arsenopyrite AsFeS, under an applied pressure of 1.5 GPa / r2SCAN / lattice constant a: 5.679 Å / lattice constant b: 5.626 Å / lattice constant c: 5.698 Å / density: 6.399 g/cm³ / mean distance to the nearest neighbour: 2.236 Å / shortest distance from Fe to its first shell of neighbours: 2.173 Å; vs measured: AsFeS (P21/c): a = 5.761, b = 5.684, c = 5.767 Å (single crystal, 298 K, single-crystal X-ray diffraction, on the paper's own axes); AsFeS (arsenopyrite, P21/c) at ambient pressure: density 6.162 g/cm³ (X-ray density)
orthorhombic O2Si in Ibam, (010)-plane biaxial strain: -1.2% / non-SCC DFTB (tight binding) / volume: 13 Å³ per atom; vs measured: unstrained O2Si (P3221): volume 12.57 Å³/atom (diffraction)